First-principles data

## La2ZnGe3Si3 (Amm2)
PBEsol results
density: 5.790 g/cm³
mean distance to the nearest neighbour: 2.560 Å
lattice constant a: 4.197 Å
lattice constant b: 4.047 Å
lattice constant c: 21.80 Å
mean distance from the Zn site to its 5 nearest neighbours: 2.475 Å

## AlRu₅Ta₂Ti₂ (Amm2, No. 38), under uniaxial strain of -1% in the [001] direction
MACE-MPA-0 (machine-learned potential) results
energy relative to the unstrained cell: 1.184 meV/atom
uniaxial stress, positive in tension: -2.548 GPa

## BaGe (P6₃/mmc, No. 194), initialized in the wurtzite phase
PBE results
density of states within about 0.2 eV of the Fermi level: 2.873 states/eV per atom
energy relative to the Cmcm structure: 799.9 meV/atom

## Ti₂SnSr₃O₉ (P4/mmm, No. 123)
PBE+U results
calculated smallest direct gap: 2.738 eV

## defect chalcopyrite In₂CdSe₄, (100) plane strained biaxially by +3.6%
LDA results
calculated smallest direct gap: 0.640 eV
observed: unstrained In2CdSe4 (β, I-4): smallest direct gap = 1.49 eV (absorption edge)

## GaTlTe₂ (R3̄m, No. 166)
PBE results
remark: doubtful
mean Fermi velocity: 6.034 10⁵ m/s

## Sn3SiC2 (P3m1)
r2SCAN+rVV10 results
density of states within about 0.2 eV of the Fermi level: 0.261 states/eV per atom

## Ni₃PtTi₄Si₄ (Pm, No. 6), (001) plane strained biaxially by -2.4%
vdW-DF-cx results
remark: doubtful: the average over energy may be far from the value at the Fermi level itself, and can even change the other way
density of states within about 0.4 eV of the Fermi level: 0.486 states/eV per atom

## delafossite CrAgO₂
r2SCAN results
lattice constant a: 2.995 Å
lattice constant c: 18.56 Å
density: 6.630 g/cm³
mean distance to the nearest neighbour: 2.021 Å
observed: a = 2.985, c = 18.51 Å (diffraction), density = 6.63 g/cm³ (delafossite type)

## AgTlS (Pnma)
AM05 results
electron effective mass: 0.33 electron masses

## BaSrTiRuO6 (P4mm)
LDA results
density of states within about 0.2 eV of the Fermi level: 0.395 states/eV per atom

## SnCaF₆ (R3̄, No. 148)
revPBE results
electron effective mass: 0.93 electron masses

## Ru₄AlTaTi₂ (P4/mmm, No. 123)
PET-OMat-S (machine-learned potential) results
remark: without LO-TO splitting
highest zone-center phonon: 358 cm⁻¹

## TlSe-type TlInTe₂ (I4/mcm, No. 140)
PBEsol results
shear modulus (Hill average): 15.49 GPa
Young's modulus (Hill average): 38.94 GPa
elastic constant C11: 40.30 GPa
elastic constant C12: 17.53 GPa
elastic constant C13: 16.52 GPa

## Sn₅Ge₆Si₃ (R3m, No. 160)
PET-OMat-S+D3(BJ) (machine-learned potential) results
formation energy: 0.08 eV per atom

## PbCr₂GeI₂, freestanding sheet, strained +0.5% along both in-plane axes
PBEsol results
largest spin moment on one atom: 3.632 μB

## AlGaIn₃P₅ (Imm2, No. 44), [100], [010] shear strain component = +1.8%
PBEsol results
electron effective mass: 0.10 electron masses

## CsLaCl4 (R-3m), at 1.5 GPa
HSE06 results
calculated band gap: 6.06 eV

## ScGaO₃ (R3c, No. 161)
PBEsol results
calculated smallest direct gap: 3.928 eV

## PbSi9 (R3m)
PBE results
volume: 22.1 Å³ per atom

## Pt₃Zr₂S₂Se₈ (P3̄m1, No. 164)
GFN1-xTB (tight binding) results
remark: doubtful: it relaxed to a cell whose proportions differ from the given one's by over 8%
volume: 20.0 Å³ per atom

## AlInZr₄N₂ (P6̄m2, No. 187)
PET-OMAD-S (machine-learned potential) results
lowest optical phonon at the zone centre (negative if imaginary): 66.81 cm⁻¹

## monoclinic ZrO2 (P21/c)
PBE results
volume: 12.0 Å³ per atom
observed: volume = 11.70 Å³/atom (diffraction)

## In₃BP₄ (P4̄3m, No. 215), P = 2 GPa
HSE06@PBE results
calculated band gap: 1.11 eV

## NbTa₂HfC₄ (Pmm2, No. 25)
r2SCAN results
volume: 11.5 Å³ per atom

## ordered Zr₀.₂₅Ti₀.₇₅O₂ (C222, No. 21), under uniaxial strain of -3% in the [001] direction
PET-OMat-S (machine-learned potential) results
energy relative to the unstrained cell: 4.992 meV/atom
uniaxial stress, positive in tension: -4.144 GPa

## ordered Cs₀.₇₅Rb₁.₂₅O (Cm, No. 8), ordered, space group Cm, 42% unlike pairs
RPBE results
energy relative to the Cm order with 58% unlike pairs: 0.485 meV/atom

## Hf4ZrSe10 (P-3m1)
GLLB-SC results
calculated band gap: 1.07 eV

## Ru₃Mn (R3̄m, No. 166)
PET-OMat-S (machine-learned potential) results
remark: not the ground state; without LO-TO splitting
highest zone-center phonon: 241 cm⁻¹

## zinc-blende InP (F4̄3m, No. 216)
PBEsol results
remark: without LO-TO splitting
highest zone-center phonon: 296 cm⁻¹
observed: highest zone-centre phonon = 306.9 cm⁻¹ (zinc blende (B3), confocal micro-Raman)

## TiHfMn₂O₆ (R3, No. 146)
LDA results
calculated band gap: 0.63 eV

## PbCs₂F₆ (Fm3̄m, No. 225), P = 2 GPa
r2SCAN results
volume: 19.7 Å³ per atom